## α-ZrSi [Pnma]
PBE results
a-axis lattice constant: 7.023 Å
b: 3.800 Å
cell parameter along the c axis: 5.323 Å
observed: a = 6.968, b = 3.778, c = 5.291 Å (diffraction, on the paper's own axes)